Formula, Symmetry, System, lab value, Functional, Remark, Result
VNbMo2, P2/m, -, -, PET-OMAD-S (machine-learned potential), -, bulk modulus B 208 GPa
ordered ZnS0.75Se0.25, "P3m1, No. 156", -1% [11-20] uniaxial strain, -, DFT (PBEsol), -, a 3.837 Å; lattice parameter c 12.59 Å; density 4.550 g/cm3; average distance from each atom to its closest neighbor 2.330 Å; shortest Zn–neighbor distance in the first coordination shell 2.309 Å; distance from Zn to its farthest first-shell neighbor 2.442 Å
TaMoCo4, "F-43m, No. 216", -, -, DFT (PBE), -, density 11.51 g/cm3; average distance from each atom to its closest neighbor 2.488 Å; a 6.664 Å; average of the 16 shortest interatomic distances from the Mo site 2.793 Å
germanium(II) selenide, -, "two-dimensional crystal, biaxially strained in plane by +0.8%", -, DFT-LDA, -, E_vac − E_VBM 4.5 eV
Sc2Ga2AlN5, "R3m, No. 160", -, -, MACE-MPA-0 (machine-learned potential), -, elastic stiffness coefficient c44 107.0 GPa; Poisson's ratio (Voigt–Reuss–Hill average) 0.260; longitudinal sound speed in the polycrystalline material 8.374 km s⁻¹; transverse wave speed c_T in a polycrystalline solid 4.768 km s⁻¹; Debye temperature from elastic constants 728.6 K
Co5Pd3, C2/m, -, -, PET-OMat-S (machine-learned potential), -, min. optical phonon freq. at Γ (imag. as negative) 95.35 cm^-1
MnFePtNi, Pmmm, +4.5% shear strain between [100] and [010], -, DFT (PBE), -, net magnetic moment μ 0.0 μB per atom
GaAlO3, "Pmn2_1, No. 31", -0.5% equibiaxial strain in (001), -, DFT-LDA, -, CBM effective mass 0.39 m_0
tungsten sulfide selenide, "P-6m2, No. 187", +2.4% equibiaxial strain in (0001), -, PBE+D3(BJ), -, a 3.293 Å; lattice parameter c 24.74 Å; density 8.431 g/cm3; average distance from each atom to its closest neighbor 2.479 Å; shortest Se–neighbor distance in the first coordination shell 2.538 Å; distance from Se to its farthest first-shell neighbor 2.545 Å
C14 Laves phase TiFe2, -, +1.2% [0001] uniaxial strain, "TiFe2 (P63/mmc): ordered moment = 1.4 μB (for Fe, the largest, on the 6h site, at 4 K)", DFT (PBEsol), -, density of states within about 0.4 eV of the Fermi energy 1.189 states/eV per atom; spin polarisation near the Fermi level -7.32 %; maximum site-projected spin moment 1.592 μ_B
TiHfC2, P4/mmm, -, -, MACE-MPA-0 (machine-learned potential), -, elastic stiffness coefficient c44 173.8 GPa; Poisson's ratio (Voigt–Reuss–Hill average) 0.191; longitudinal sound speed in the polycrystalline material 7.457 km s⁻¹; transverse wave speed c_T in a polycrystalline solid 4.611 km s⁻¹; Debye temperature from elastic constants 669.4 K
HgZnSSe, R3m, -, -, DFT (PBE), -, "calculated direct gap E_g,dir 0.154 eV"
ordered W0.5Mo0.5O3, "P4/mmm, No. 123", -, -, DFT (PBE), -, average volume per atom 14 Å³/atom
silicon(IV) sulfide, "Pa-3, No. 205", -, -, PBE+D3, doubtful: it includes the strain energy of another functional's geometry, total energy with respect to the Ibam structure 469.7 meV/atom
ordered In0.25Ga0.75S, "P3m1, No. 156", -, -, PBE+D3(BJ), -, CBM effective mass 0.18 m_0
Fe6Cd2CN, P4/mmm, -, -, DFT (PBE), -, E_f 0.1 eV atom⁻¹
Na6SbBi, "P-6m2, No. 187", -, -, DFT (PBE), -, min. optical phonon freq. at Γ (imag. as negative) 37.45 cm^-1
In4Se3S, P3m1, -, -, PBE+D3(BJ), -, a 3.987 Å; lattice parameter c 16.42 Å; density 5.351 g/cm3; average distance from each atom to its closest neighbor 2.624 Å; shortest Se–neighbor distance in the first coordination shell 2.644 Å; distance from Se to its farthest first-shell neighbor 2.647 Å
InAl2N3, "P3m1, No. 156", -, -, DFT (PBEsol), -, Voigt–Reuss–Hill shear modulus 85.22 GPa; Hill-averaged Young's modulus 219.6 GPa; elastic stiffness coefficient c11 306.9 GPa; elastic stiffness coefficient c12 107.2 GPa; elastic stiffness coefficient c13 88.20 GPa
ordered Ge0.5Si0.5O2, "Cmmm, No. 65", +2% equibiaxial strain in (100), -, DFT (PBEsol), -, low-frequency dielectric constant 14
CdPb3Cu2O6, "P4mm, No. 99", -, -, HSE06 hybrid DFT, -, net magnetic moment μ 0.1 μB per atom
RhCuAl, "P3m1, No. 156", -, -, PET-OMat-S (machine-learned potential), -, E_f -0.3 eV atom⁻¹
ordered ZnS0.4Te0.6, "R3m, No. 160", -, -, Stillinger-Weber (force field), -, average volume per atom 25 Å³/atom
HfSTe, "P6_3mc, No. 186", -, -, PBE+D3(BJ), doubtful, density of states within about 0.2 eV of the Fermi energy 0.279 states/eV per atom
Pb4C3Ge, "Amm2, No. 38", -, -, WC, -, density of states within about 0.2 eV of the Fermi energy 0.192 states/eV per atom
CdZn2O3, "Cm, No. 8", +1% [010] uniaxial strain, -, HSE06@PBE, -, calculated energy band gap 1.8 eV
Au3Ga3Bi2, "Pmm2, No. 25", -, -, DFT (PBE), -, E_f 0.0 eV atom⁻¹
K2PbSiTe4, C2/m, +0.75% biaxial strain in the (001) plane, -, MACE-MPA-0 (machine-learned potential), -, average volume per atom 34 Å³/atom
ordered In0.25Ga0.75Se, "P3m1, No. 156", -, -, PBE+D3(BJ), -, "calculated direct gap E_g,dir 0.624 eV"
NiCuAl2, "P4/mmm, No. 123", +3% [001] uniaxial strain, -, PET-OMat-S (machine-learned potential), -, min. optical phonon freq. at Γ (imag. as negative) 141.2 cm^-1
lanthanum lutetium oxide, "P2_1/m, No. 11", +2.4% equibiaxial strain in (100), -, PET-OMat-S+D3(BJ) (machine-learned potential), -, strain-induced change in total energy 11.14 meV/atom; mean in-plane stress σ_∥ (positive = tensile) 4.995 GPa
NbW2ReS8, "Pmm2, No. 25", +1.6% [001] uniaxial strain, -, GW (G0W0@PBE), -, calculated energy band gap 1.1 eV